Benchmark for NaAl5Ti2O12 (Pbam)

Volume. Calculations give 10.07 Å³/atom with r2SCANh, 10.15 Å³/atom with r2SCAN and 10.12 Å³/atom with HSE06. Measurements give 10.28 Å³/atom (diffraction).

Density. Calculations give 3.66 g/cm³ with HSE06, 3.67 g/cm³ with r2SCANh and 3.64 g/cm³ with r2SCAN. In the lab it is 3.6 g/cm³ (single crystal, X-ray density, Weissenberg X-ray diffraction).